Computed values

With r²SCAN, we obtain for Au₂SrBaSi₂ (space group P6̄m2, hexagonal) ((2,2) superlattice) a density of states N(E) averaged over approximately EF ± 0.4 eV of 0.557 states/eV per atom.
Calculations on ZrPdPtSiGe (space group C222) (1 + 1 superlattice) with BEEF-vdW yield a reflectivity R(λ = 589 nm) of 50.89 %, a n at 589 nm of 3.017, a k at 589 nm of 2.905, a n at 193 nm of 1.787 and a k at 193 nm of 2.254.
With r²SCAN, we obtain for Zr₂SrBaAs₄ (space group P6̄m2, hexagonal) ((1,1) superlattice) a V/N of 25.9 A^3/atom.
With rev-vdW-DF2, we obtain for an isolated sheet of GaSe an E_vac − E_VBM of 6.04 eV.
With PBEsol, we obtain for 4H-SiC (space group P63mc) a V/N of 10.3 A^3/atom. Experimentally, SiC (27-layer polytype, R3m) has a volume of 10.34 Å³/atom (diffraction).
With SevenNet-0 (machine-learned potential), we obtain for Ir2Co3Ni3 (space group Pmm2) (1 + 1 superlattice) a V/N of 11.8 A^3/atom.
With PBEsol, we obtain for Zn₂Au (space group Fm3̄m, cubic) a V/N of 17.9 A^3/atom.
Calculations on an isolated sheet of LuOBr (bilayer, one layer rotated by 180°, Br directly above O) with rVV10 yield a computed direct gap Eg,dir of 3.693 eV.
Calculations on cubic ZrBaO₃ with MS-PBEl yield a V/N of 15.1 A^3/atom. In the lab, it shows a volume of 14.73 Å³/atom (diffraction).
Calculations on IrRu₂Zr₃ (space group P4/mmm, tetragonal) with HSE12s yield a computed Eg of 0.00 eV.
Calculations on Co₆TiTa (space group P4/nmm, tetragonal) ((2,2) superlattice) with PBEsol yield a ΔHf of -0.23 eV per atom.
Calculations on ScAgCuIn (space group F-43m) with r²SCAN yield a cell length a of 6.566 Å, a crystallographic density Dx of 7.770 g/cc, an average nearest-neighbour interatomic distance of 2.843 Å and a mean separation ⟨d⟩ between indium and its 8 closest neighbors of 2.843 Å.
With PBEsol, we obtain for FeCu₃Se₂S₂ (space group Cmm2, orthorhombic) ((1,1) superlattice) a ΔHf of -0.26 eV per atom.
With HSE06, we obtain for Ti4CO2N (space group P4/mmm) (2 + 2 superlattice) (remark: doubtful: it includes the strain energy of another functional's geometry) a ΔHf of -1.96 eV per atom.
With PBEsol, we obtain for lautite (CuAsS) (space group Pnma, orthorhombic) a ΔHf of -0.19 eV per atom. In the lab, it shows a formation enthalpy of -64.3 kJ/mol (at 298 K, by electromotive force measurements).
With PBEsol, we obtain for V₅Nb₅Ta₂ (space group P2/c, monoclinic) ((2,2) superlattice) a ΔHf of 0.04 eV per atom.
Calculations on MnSe (space group P63/mmc) with TASK (remark: not the ground state) yield a net magnetic moment μ of 2.48 μB/atom.
Calculations on Sn₂AuSr (space group Cmcm, orthorhombic) with PBEsol yield a ΔHf of -0.60 eV per atom.
Calculations on BaPdRuSiGe (space group C222) (1 + 1 superlattice) with LDA yield a computed Eg of 0.00 eV.
Calculations on tetragonal BaO₂ (space group I4/mmm, tetragonal) with PBEsol yield a V/N of 16.2 A^3/atom. Measurements on it find a volume of 16.52 Å³/atom (diffraction).
With LDA, we obtain for B₂AsP (space group P4̄m2, tetragonal) ((1,1) superlattice) a V/N of 12.3 A^3/atom.
Calculations on MoWAsPBr₂ (space group P3m1, trigonal) ((2,2) superlattice) with rev-vdW-DF2 yield a ΔHf of -0.22 eV per atom.
With PBEsol, we obtain for delafossite AlCuO₂ (space group R3̄m, rhombohedral) a ΔHf of -2.16 eV per atom.
Calculations on TaNbMn2Fe2 (space group Pmma) (2 + 2 superlattice) with PET-OMat-S (machine-learned potential) yield a ΔHf of -0.19 eV per atom.